DFT results

Within r2SCAN+rVV10, Li2CdGeTe4 in I-4, No. 82 is found to have an average volume per atom of 31.1 Å^3/atom. Within r2SCAN+rVV10, PdSeS in P-3m1, No. 164 is found to have an average volume per atom of 18.7 Å^3/atom. Within r2SCAN+rVV10, KTiNi5Te2 in P4/mmm is found to have an average volume per atom of 17.5 Å^3/atom. SrAl6Si4 in R-3c, No. 167 was studied in r²SCAN, where its average volume per atom equals 18.4 Å^3/atom. Within rev-vdW-DF2, ordered LiMg0.5Zn0.5Sb in I-42d, No. 122 is found to have an average volume per atom of 23.0 Å^3/atom. Within r²SCAN, Hf3F11 in P1, No. 1 is found to have an average volume per atom of 12.9 Å^3/atom. YGaGe in P-6m2 was studied in r²SCAN, where its average volume per atom equals 20.5 Å^3/atom. CaPt3Si2 in P6/mmm was studied in r²SCAN, where its average volume per atom equals 17.0 Å^3/atom. FeOsIr4 in P4/mmm, No. 123 was studied in r²SCAN, where its average volume per atom equals 13.8 Å^3/atom. When LiCoO2 (R-3m) is measured, the volume is 8.06 Å³/atom (diffraction). Within r2SCAN+U, O4-LiCoO2 in P63mc, No. 186 is found to have an average volume per atom of 8.3 Å^3/atom. Sr2Au2GaSi in P-6m2, No. 187 was studied in r²SCAN, where its average volume per atom equals 24.9 Å^3/atom. Ru2VGa in I4/mmm, No. 139 was studied in r²SCAN, where its average volume per atom equals 13.3 Å^3/atom. Within r2SCAN+rVV10, Na2AlRhO4 in C2/m, No. 12 is found to have an average volume per atom of 10.0 Å^3/atom. ThAsN in I4/mmm, No. 139 was studied in r²SCAN, where its average volume per atom equals 21.1 Å^3/atom. Li2MnF4 in I4/mmm, No. 139 was studied in r2SCAN+U, where its average volume per atom equals 10.7 Å^3/atom. Within r2SCAN+rVV10, La2RuI2 in P-3m1, No. 164 is found to have an average volume per atom of 34.5 Å^3/atom. Within HSE06+D3, AlTeBr3Cl4 in P213 is found to have an average volume per atom of 32.9 Å^3/atom. Within r²SCAN, Cs2BaF4 in I-42d, No. 122 is found to have an average volume per atom of 21.8 Å^3/atom. Ti3InB4 in R-3m, No. 166 was studied in r²SCAN, where its average volume per atom equals 11.2 Å^3/atom. CsCaTaO4 in P21/m, No. 11 was studied in r²SCAN, where its average volume per atom equals 16.1 Å^3/atom. Within r²SCAN, Ru2Ir7C in R3m, No. 160 is found to have an average volume per atom of 13.2 Å^3/atom. Within HSE, YGeSbO6 in P312, No. 149 is found to have an average volume per atom of 12.1 Å^3/atom. Within r2SCAN+rVV10, Hg3SO4 in C2, No. 5 is found to have an average volume per atom of 17.4 Å^3/atom. As measured, YbCl2 (Pbca) has a volume of 25.61 Å³/atom (diffraction). Within r2SCAN+rVV10, YbCl2 in Fm-3m, No. 225 is found to have an average volume per atom of 24.5 Å^3/atom. Within r²SCAN, Tc2BeB in Amm2, No. 38 is found to have an average volume per atom of 10.2 Å^3/atom. Within r²SCAN, DyThSbO2 in P4/nmm is found to have an average volume per atom of 20.0 Å^3/atom. Within r²SCAN, BaMg2S3 in Cmc21 is found to have an average volume per atom of 27.4 Å^3/atom. Within r²SCAN, Ru2AuAl3 in P4/mmm is found to have an average volume per atom of 14.0 Å^3/atom. Li3YBi2Se2S4 in P-3m1, No. 164 was studied in r²SCAN, where its average volume per atom equals 22.0 Å^3/atom. Ba2PtIrN2 in P42/mmc, No. 131 was studied in r²SCAN, where its average volume per atom equals 20.9 Å^3/atom. Within r²SCAN, Zr4BSe3 in P-3m1 is found to have an average volume per atom of 18.9 Å^3/atom. RbZr3C2O2 in R-3m, No. 166 was studied in GGA-PBEsol, where its average volume per atom equals 13.8 Å^3/atom.